Calculated properties

compound & symmetry & system & method & remark & calculated bandgap [eV] & measured \\
\hline
zinc-blende MgO & - & - & GGA-PBE & - & 3.80 & MgO (rock salt, Fm-3m): band gap 7.83 eV \\
Cr6RuIrN2 & P4/mmm, No. 123 & - & GGA-PBE & - & 0.00 & - \\
K2ClBr & R-3m & +1.6% biaxial strain in the (0001) plane & GGA-PBE & - & 4.46 & - \\
CdCl2-type NiCl2 & - & - & vdW-DF-cx & - & 0.82 & band gap 4.7 eV \\
Hf3SnO8 & Amm2, No. 38 & - & HSE06 & - & 4.67 & - \\
Co2NiSi6 & P-3m1, No. 164 & pressurized to 4 GPa & r²SCAN & - & 0.00 & - \\
TiVCN & P3m1, No. 156 & - & GGA-PBE & - & 0.00 & - \\
CaF2-type PtAl2 & - & same cell size and shape as PtGa2 & WC & - & 0.00 & unstrained PtAl2 (Fm-3m): band gap 0 eV (a metal, no gap) \\
Ca2Cd2SbAsI2 & Fmm2 & - & PBE0@PBE & - & 2.38 & - \\
PbSrZrSnO6 & P4/mmm, No. 123 & - & HSE06@PBE & doubtful: the step to a band edge, which was taken from another method's bands, may not hold here & 3.63 & - \\
AsTaO4 & Cmmm, No. 65 & Cmmm symmetry prior to relaxation & HSE06@PBE & - & 2.12 & - \\
Ga3AlO6 & Cm & at 3 GPa & GGA-PBEsol & - & 2.76 & Al0.5Ga1.5O3 (alloy, monoclinic beta, C2/m): band gap 5.15 eV (film, XPS energy loss onset) \\
WIr3O8 & R-3, No. 148 & (0001) plane strained biaxially by -1.2% & WC & - & 0.00 & - \\
Ta2NbCN2 & Ima2, No. 46 & - & AM05 & - & 0.00 & - \\
zinc-blende AlAs & F-43m & - & PBEsol0 & - & 2.71 & band gap 2.15 eV (zincblende, 300 K, indirect) \\
Hf3TaSe7Te & P3m1, No. 156 & ε_[0001] = -3%, uniaxial & GGA-PBE & - & 0.00 & - \\
Li2InMg & Fm-3m & at 2 GPa & r²SCAN & - & 0.00 & - \\
rutile ZnF2 & P42/mnm, No. 136 & - & GW (G0W0@PBE) & doubtful: the result may have an error that comes from the set-up or the analysis & 6.22 & band gap 7.0 eV \\
2H-Si0.5Ge0.5 & - & - & GW (G0W0@PBE) & - & 0.80 & Si0.5Ge0.5 (alloy, amorphous): optical gap 1.45 eV (film, hydrogenated a-Si,Ge:H, about 50 at.% Ge, glow discharge, Tauc plot) \\
RbLiAu2 & P4/mmm & - & PBE+D3(BJ) & - & 0.00 & - \\
Hf5Te4 & I4/m, No. 87 & same cell size and shape as Ti5Te4 & GGA-PBEsol & - & 0.00 & - \\
ordered Na0.5Li0.5Ta0.5Nb0.5O3 & R3, No. 146 & - & HSE06@PBE & - & 5.19 & - \\
ordered HfSSe0.5Te0.5 & Cm, No. 8 & sheared by +1.5% between the [010] and [100] axes & rev-vdW-DF2 & - & 0.00 & - \\
ordered In0.5Al0.5As0.5Sb0.5 & P3m1, No. 156 & - & PBE+D3(BJ) & doubtful: so small a gap may close between the k-points & 0.02 & - \\
Rb4FeSbCl12 & P4/mmm, No. 123 & (001) plane strained biaxially by -3% & GGA-PBE & - & 0.00 & - \\
ordered WS1.5Se0.5 & P3m1, No. 156 & (0001) plane strained biaxially by +2.4% & GFN1-xTB (tight binding) & - & 1.04 & - \\
Mg4CuGaO6 & P2/m, No. 10 & pressurized to 8 GPa & HSE06 & - & 2.25 & - \\
Li8ZrO6 & R-3 & - & HSE06@PBE & - & 6.97 & - \\
rock-salt InAs & Fm-3m & - & HSE06 & - & 0.00 & InAs (phase not stated): band gap 0.36 eV (direct, approximate value) \\
ordered In0.5Ga0.5P & P3m1, No. 156 & - & GW (G0W0@PBE) & - & 1.39 & In0.5Ga0.5P (alloy, F-43m): band gap 1.98 eV \\
MgAl2CGe & P3m1, No. 156 & pressurized to 3 GPa & GGA-PBEsol & - & 0.00 & - \\
PbSnSe2 & R-3m, No. 166 & ε_[11-20] = +1.2%, uniaxial & r²SCAN & - & 0.00 & - \\